Computed values

## CoCrCl6 [R3, rhombohedral]
rev-vdW-DF2 results
net spin moment: 0.4 μ_B/atom

## CoPtNi2 [P2/m]
WC results
net spin moment: 0.9 μ_B/atom

## MnGa2GeTe5 [P3m1, trigonal]
HSE03 results
net spin moment: 0.4 μ_B/atom

## FeLiAs2O7 [C2, monoclinic]
vdW-DF-C09 results
net spin moment: 0.5 μ_B/atom

## Mn3CrO8 [C2/m, monoclinic]
optB88-vdW results
net spin moment: 0.1 μ_B/atom

## MnYO3 [P63/mmc, hexagonal], on the lattice of ScMnO3
GGA-PBEsol results
net spin moment: 0.7 μ_B/atom
observed: MnYO3 (hexagonal, P63cm): saturation moment per atom 0.04 μB (in a saturating field, average per Mn over oxygen-deficient strained film on Al2O3 with coexisting ferromagnetic and antiferromagnetic regions, SQUID magnetometry)

## elpasolite FeNaK2F6
PBE+U results
net spin moment: 0.5 μ_B/atom

## Fe3Sn2 [R-3m]
GGA-PBEsol results
net spin moment: 1.2 μ_B/atom
observed: net moment 1.18 μB/atom (roughly, at 5 K)

## Mn2La2O7 [Cmc21, orthorhombic]
PBE+U results
net spin moment: 0.5 μ_B/atom

## VLiK3O4 [C2/c, monoclinic]
PBE+U results
net spin moment: 0.1 μ_B/atom

## Ni2H [R-3m, rhombohedral], spins alternating (11-20) planes
GGA-PBE results
net spin moment: 0.0 μ_B/atom

## B2 CoHf [Pm-3m, cubic]
GGA-PBE results
remark: not the ground state; doubtful
net spin moment: 0.4 μ_B/atom